{"compound": "ilmenite-type SnMnO3", "system": "at 7.5 GPa", "method": "PBEsol", "net magnetization [μB per atom]": 0.0}
{"compound": "Tl3CrF6", "space_group": "No. 225", "method": "PBE+U", "net magnetization [μB per atom]": 0.3}
{"compound": "CoPdGeSi", "space_group": "No. 25", "system": "same cell size and shape as CoNiGeSi", "method": "PBE", "net magnetization [μB per atom]": 0.0}
{"compound": "Cs2Ti3MnO9", "space_group": "No. 12", "method": "r2SCAN", "net magnetization [μB per atom]": 0.0}
{"compound": "TiCrO2Br2", "space_group": "No. 25", "method": "vdW-DF-cx+U", "net magnetization [μB per atom]": 0.7}
{"compound": "FeBr3", "space_group": "No. 148", "system": "+2.4% biaxial strain in (0001), no Poisson relaxation", "method": "rVV10", "net magnetization [μB per atom]": 0.0}
{"compound": "TaMoCo4Ni2", "space_group": "No. 38", "system": "(010)-plane biaxial strain: +1.6%", "method": "PBE", "net magnetization [μB per atom]": 0.1}
{"compound": "VSTe", "space_group": "No. 164", "method": "r2SCAN+rVV10", "net magnetization [μB per atom]": 0.3}
{"compound": "CoPtCu", "space_group": "No. 156", "system": "(0001)-plane biaxial strain: +4.5%", "method": "r2SCAN", "net magnetization [μB per atom]": 0.8}
{"compound": "VSnS4", "space_group": "No. 156", "method": "r2SCAN+rVV10", "net magnetization [μB per atom]": 0.2}
{"compound": "La3Fe4Al7", "space_group": "No. 71", "method": "PBE", "net magnetization [μB per atom]": 0.0}
{"compound": "HCrO2", "space_group": "No. 6", "method": "vdW-DF-C09", "net magnetization [μB per atom]": 0.0}
{"compound": "K2Co2P2O9", "space_group": "No. 2", "method": "PBE+U", "net magnetization [μB per atom]": 0.0}
{"compound": "CoNiCu", "space_group": "P3m1", "system": "-2.4% uniaxial strain along [11-20], other dimensions held", "method": "PBE", "net magnetization [μB per atom]": 0.7}
{"compound": "Ni6PbO8", "space_group": "No. 87", "method": "PBE+U", "net magnetization [μB per atom]": 0.0}
{"compound": "ordered VSe1.5Te0.5", "space_group": "No. 156", "method": "r2SCAN+rVV10", "net magnetization [μB per atom]": 0.4}
{"compound": "La2MnCoSi2", "space_group": "No. 115", "system": "(001)-plane biaxial strain: -1%", "method": "PBE", "net magnetization [μB per atom]": 0.2}
{"compound": "Li2NiZrO4", "space_group": "No. 12", "method": "r2SCAN", "net magnetization [μB per atom]": 0.2}
{"compound": "VWO5", "space_group": "Pmn21", "system": "+2.4% biaxial strain in the (001) plane", "method": "LAK", "net magnetization [μB per atom]": 0.1}
{"compound": "PtFe", "space_group": "No. 221", "lab value": "PtFe (P4/mmm): net moment 1.7 μB/atom", "method": "PBEsol", "remark": "not the ground state", "net magnetization [μB per atom]": 1.7}
{"compound": "NiAu", "space_group": "No. 187", "method": "PBEsol", "net magnetization [μB per atom]": 0.2}
{"compound": "FeNiB", "space_group": "No. 46", "system": "at 16 GPa", "method": "LDA", "net magnetization [μB per atom]": 0.5}
{"compound": "Fe2Co2PdNi3", "space_group": "No. 25", "system": "[100], [010] shear strain component = +4.5%", "method": "LDA", "net magnetization [μB per atom]": 1.4}
{"compound": "CuMnAs", "space_group": "No. 25", "system": "+1% biaxial strain in (001), no Poisson relaxation", "method": "PBE", "net magnetization [μB per atom]": 1.0}
{"compound": "MnCoPtPd", "space_group": "Pmm2", "system": "-0.5% uniaxial strain along [100]", "method": "PBEsol", "net magnetization [μB per atom]": 0.0}
{"compound": "MnSnCl6", "space_group": "No. 146", "method": "r2SCAN", "net magnetization [μB per atom]": 0.6}
{"compound": "ScCoO3", "space_group": "No. 99", "system": "at 3 GPa", "method": "r2SCAN", "net magnetization [μB per atom]": 0.4}
{"compound": "B2 MnPd", "space_group": "No. 221", "method": "PBEsol", "remark": "not the ground state", "net magnetization [μB per atom]": 2.2}
{"compound": "Rb2Co4Zn2O7", "space_group": "No. 136", "method": "PBE+U", "net magnetization [μB per atom]": 0.0}
{"compound": "Ru3Co2Ni", "space_group": "No. 164", "system": "same cell size and shape as Fe3Co2Ni", "method": "vdW-DF-cx", "net magnetization [μB per atom]": 0.4}
{"compound": "VPtSSe3", "space_group": "No. 156", "system": "[1-100], [0001] shear strain component = +3%", "method": "HSE06", "net magnetization [μB per atom]": 0.2}
{"compound": "WNi2Al", "space_group": "No. 225", "system": "same cell size and shape as TiNi2Al", "method": "PBE", "net magnetization [μB per atom]": 0.0}